- PtTe in R-3m, No. 166, -2.4% [1-100] uniaxial strain: HSE06+D3(BJ) V/N 21 Å³/atom; vs lab value: unstrained PtTe (R-3m): volume = 22.65 Å³/atom (diffraction)
- B2 HK, biaxial ε∥ = -2.4%, (001) plane: optPBE-vdW (remark: without LO-TO splitting) top zone-centre optical mode 457 cm⁻¹
- HfTa5C6 in P-3m1: GGA-PBEsol density of electronic states g(E) within roughly 0.4 eV on either side of the Fermi level 0.292 states/eV per atom, VRH shear modulus G 221.4 GPa, Young's modulus E in the Hill approximation 542.2 GPa, elastic stiffness c11 607.2 GPa, elastic stiffness c12 166.9 GPa, elastic stiffness c13 208.8 GPa
- MgSiO3 post-perovskite in Cmcm, -1% uniaxial strain along [010]: r2SCAN meta-GGA lowest zone-center optical phonon frequency (negative if imaginary) 213.6 cm⁻¹, directionally averaged lattice thermal conductivity κL at 300 K 17.63 W m-1 K-1, mean phonon thermal conductivity κph at 300 K, excluding phonon-isotope scattering 17.96 W m-1 K-1; vs lab value: unstrained MgSiO3 (enstatite, Pbca): thermal conductivity = 4.34 W/(m K) (293 K)
- Al2Ni in Fm-3m, No. 225: OFR2 V/N 15 Å³/atom
- HfNi2Si2 in I4/mmm: HISS+SOC calculated electronic band gap 0.0 eV
- NbZrTi2N4 in Pmm2, on the lattice of HfZrTi2N4: HSE12+SOC calculated electronic band gap 0.0 eV
- MoTa2W3 in P2/m, No. 10: GGA-PBEsol V/N 16 Å³/atom
- infinite-layer CuO2Sr, +0.75% [100] uniaxial strain: HSEsol lowest zone-center optical phonon frequency (negative if imaginary) 157.5 cm⁻¹
- Al2AsIn2Sb3 in P-4m2, No. 115: TPSS (remark: doubtful: the gap is so narrow that the bands may be inverted) hole effective mass mh* harmonically averaged over directions 0.059 m0
- Cl2V in C2/m, No. 12, [010]–[001] shear strain: +1.5%: r²SCAN+D3(BJ) magnetic moment 0.0 μB per atom
- BrGaHg in P3m1, No. 156: TM (remark: doubtful: it includes the strain energy of another functional's geometry) formation energy per atom -0.3 eV/atom
- B2Nb4SbSn in P-6m2, No. 187, fixed Nb4B2SnAs cell: GGA-PBEsol resistivity ρ at 300 K 19 micro-ohm cm
- Ag3PdCu2Sn2 in Amm2: GGA-PBEsol (remark: without LO-TO splitting) top zone-centre optical mode 185 cm⁻¹
- BaBeCaSb2 in Cmc21, No. 36: PET-OMat-S (machine-learned potential) V/N 30 Å³/atom
- Al4As4InP in Cm, No. 8: HSE06 hybrid DFT formation energy per atom -0.6 eV/atom